DFT results

Formula	Space group	Theory	Remark	Result	lab value
ordered Al0.25Ga0.75P	P-43m	GGA-PBE	-	average ε_∞ 9.950; static refractive index n(0) averaged over directions 3.154; linear birefringence (e-ray index minus o-ray index) 0.000	-
Sc2InAl2N5	R-3m	AM05	-	average ε_∞ 7.939; static refractive index n(0) averaged over directions 2.817	-
ZnAlGaSe4	I-4	GGA-PBEsol	-	average ε_∞ 7.249; static refractive index n(0) averaged over directions 2.692	-
MgCdZn2Te4	Cm	GGA-PBEsol	doubtful	average ε_∞ 8.024; static refractive index n(0) averaged over directions 2.833	-
CsKCd2Cl6	Fm-3m	GGA-PBEsol	-	average ε_∞ 3.439; static refractive index n(0) averaged over directions 1.855; linear birefringence (e-ray index minus o-ray index) 0.000	-
strontium sulphite	P2_1/m	GGA-PBE	-	average ε_∞ 3.068; static refractive index n(0) averaged over directions 1.752	-
cubic barium metatitanate	-	GGA-PBE	-	average ε_∞ 6.777; static refractive index n(0) averaged over directions 2.603; linear birefringence (e-ray index minus o-ray index) 0.000	refractive index 2.4 (cubic perovskite, single crystal, paraelectric phase); BaTiO3 (tetragonal perovskite, P4mm): electronic permittivity 5.3 (single crystal, ellipsometry); BaTiO3 (tetragonal, P4mm): size of the birefringence 0.055 (single crystal, at 589 nm, 298 K, optically negative, nc < na)
ordered Sc0.5Ga0.5N	P3m1	GGA-PBEsol	-	average ε_∞ 6.500	-
K3RbH4	Pm-3m	GGA-PBEsol	-	average ε_∞ 2.878; static refractive index n(0) averaged over directions 1.696; linear birefringence (e-ray index minus o-ray index) 0.000	-
Zn2SnGeO6	C2/m	GGA-PBEsol	-	average ε_∞ 4.422; static refractive index n(0) averaged over directions 2.103	-
In2Ga3BAl2P8	Pm	GGA-PBEsol	doubtful	average ε_∞ 10.74; static refractive index n(0) averaged over directions 3.277	-
MgZnF4	I41md	GGA-PBEsol	-	average ε_∞ 2.266; static refractive index n(0) averaged over directions 1.506; linear birefringence (e-ray index minus o-ray index) 0.020	MgZnF4 (phase not stated): refractive index 1.41 (at 589 nm, greatest principal value)
Ba2H3NO6	P-62m	GGA-PBEsol	-	average ε_∞ 2.979; static refractive index n(0) averaged over directions 1.726; linear birefringence (e-ray index minus o-ray index) -0.052	size of the birefringence 0.08 (at 589.6 nm, retardation in a polarizing microscope)
Ba3SrS4	Pm-3m	GGA-PBE	-	average ε_∞ 4.781; static refractive index n(0) averaged over directions 2.187; linear birefringence (e-ray index minus o-ray index) 0.000	-
Rb2TeBr3Cl3	Fmm2	r²SCAN	-	average ε_∞ 3.458; static refractive index n(0) averaged over directions 1.859	-
ordered AlSb0.75As0.25	P-43m	GGA-PBE	doubtful: the k-mesh, or the interpolation on it, may be too coarse	average ε_∞ 11.91	-
hexagonal lanthanum sesquioxide	P-3m1	GGA-PBEsol	-	average ε_∞ 4.865	electronic permittivity 4 (from refractive index squared)
cubic strontium hafnium oxide	-	GGA-PBE	-	average ε_∞ 4.360; static refractive index n(0) averaged over directions 2.088; linear birefringence (e-ray index minus o-ray index) 0.000	-
ScGaO3	R3c	GGA-PBEsol	-	average ε_∞ 4.671; static refractive index n(0) averaged over directions 2.161; linear birefringence (e-ray index minus o-ray index) -0.051	-
Tl3AsSeS2	Cm	GGA-PBE	doubtful	average ε_∞ 9.236; static refractive index n(0) averaged over directions 3.039	-
titanium orthosilicate	F-43m	r2SCAN+D3(BJ)-ATM	-	average ε_∞ 2.460; static refractive index n(0) averaged over directions 1.569; linear birefringence (e-ray index minus o-ray index) 0.000	-
Li4Zn4AsP3	P-43m	GGA-PBEsol	doubtful	average ε_∞ 10.50; static refractive index n(0) averaged over directions 3.240	-
Rb2TeBr5Cl	I4mm	LDA	-	average ε_∞ 4.661; static refractive index n(0) averaged over directions 2.159	-
Ge4SnSiN8	R3m	r²SCAN	-	average ε_∞ 6.265; static refractive index n(0) averaged over directions 2.503	-
In3AlGa2N6	P31m	LDA	doubtful	average ε_∞ 7.214; static refractive index n(0) averaged over directions 2.686	-
Ca2ScVO6	I4/m	GGA-PBEsol	-	average ε_∞ 6.785	-
ordered BeSe0.25S0.75	P-43m	GGA-PBEsol	-	average ε_∞ 5.588; static refractive index n(0) averaged over directions 2.364; linear birefringence (e-ray index minus o-ray index) 0.000	-
BST 50/50	Fm-3m	GGA-PBEsol	-	average ε_∞ 6.580; static refractive index n(0) averaged over directions 2.565; linear birefringence (e-ray index minus o-ray index) 0.000	Ba0.5Sr0.5TiO3 (alloy, Pm-3m): electronic permittivity 5.48 (298 K, square of refractive index, film deposited at 50% OMR, refractive index squared), refractive index 1.97 (film, at 800 nm)
ordered Na0.5Li0.5H	P4/mmm	r2SCAN+D3(BJ)-ATM	-	average ε_∞ 3.201	-
CrMoO6	Pm	PBE+D3(BJ)	-	average ε_∞ 4.096; static refractive index n(0) averaged over directions 2.024	-
Be3ZnSTe2Se	Cm	GGA-PBE	-	average ε_∞ 6.960	-
vacancy-ordered double perovskite Rb2PtCl6	Fm-3m	GGA-PBE	-	average ε_∞ 3.048; static refractive index n(0) averaged over directions 1.746; linear birefringence (e-ray index minus o-ray index) 0.000	refractive index 1.817 (powder, at 589 nm, grain immersion in white light)